Computed values

| formula | functional | cell volume per atom [Å³ per atom] | measured |
|---|---|---|---|
| coloradoite (mercury telluride) | HSE | 35 | volume 33.70 Å³/atom (diffraction) |